When Ni₂C (P6₃/mmc) is calculated with HSEsol, the calculated band gap is 0.00 eV. When SrCaPb (Pnma) is calculated with mBJ, the calculated band gap is 0.66 eV. We ran HSEsol on GeSeS (P4̄m2) (2 + 2 superlattice) and found that its calculated band gap is 0.92 eV. When NiCoHf₂ (P2₁/m) is calculated with N12, the calculated band gap is 0.00 eV. We ran r2SCAN on CoFeTa₄ (I422) and found that its calculated band gap is 0.00 eV. In the lab, PtV3 (Pm-3n) shows a band gap of 0 eV (a metal, no gap). When A15 PtV₃ is calculated with LDA+SOC, the calculated band gap is 0.00 eV. Measurements on RuSi0.5Ge0.5 (alloy, P213) find a band gap of 0.2 eV (electrical transport). We ran EV93 on Ru2SiGe (Fm-3m) (1 + 1 superlattice) and found that its calculated band gap is 0.00 eV. When a sheet of Co2AsTe2 (two layers, turned 180°, Te over Co) is calculated with HSE06+D3(BJ), the calculated band gap is 0.00 eV. Measurements on LaAlO3 (R-3c) find a band gap of 5.6 eV (single crystal, optical measurement). When cubic perovskite lanthanum aluminate is calculated with GW (G0W0 from HSE06), the calculated band gap is 5.27 eV. When MoNbN (P4/nmm) is calculated with PBEsol, the calculated band gap is 0.00 eV. When AgAsSe (Pnma) is calculated with r2SCAN, the calculated band gap is 0.00 eV. We ran vdW-DF3-opt2 on Ta₂Ti₂GeSi (P4mm) and found that its calculated band gap is 0.00 eV. We ran HSE06 on AlCo₂Ta (Fm3̄m) and found that its calculated band gap is 0.00 eV. When ordered Si₀.₅Ge₀.₅O₂ (I4̄) (1 + 1 superlattice) is calculated with HSE06 (remark: doubtful: two programs disagree under PBEsol), the calculated band gap is 6.83 eV. When LuYGe₂ (Pmma) (1 + 1 superlattice) is calculated with HSE06, the calculated band gap is 0.00 eV. We ran vdW-DF-cx on USb2O6 (C2/m) and found that its calculated band gap is 1.27 eV. When Pt3Rh3Mg4In2 (P4/mmm) (1 + 1 superlattice) is calculated with r2SCAN+D3(BJ)-ATM, the calculated band gap is 0.00 eV. We ran LDA on SnPb₂MgSe₂S₂ (Cm) (1 + 1 superlattice) and found that its calculated band gap is 0.30 eV. We ran HSE06 on V₂BiInO₈ (P2/c) (2 + 2 superlattice) and found that its calculated band gap is 2.59 eV. When MgCdAt4 (I-4) (1 + 1 superlattice) is calculated with HSE06, the calculated band gap is 2.97 eV. When a free-standing 2D crystal of Ti₂PSe₂ (two layers, turned 180°, Se over P) is calculated with HSE06+D3(BJ), the calculated band gap is 0.00 eV. When Mg2SiGeO6 (Amm2) (2 + 2 superlattice) is calculated with MN12-L, the calculated band gap is 4.83 eV. When a free-standing 2D crystal of Sb₂S₂Te (two layers, parallel, S over Te) is calculated with HSE12s, the calculated band gap is 1.37 eV. When Cd₂Zn₂SeTe₃ (R3m) (2 + 2 superlattice) is calculated with HSE06, the calculated band gap is 1.52 eV.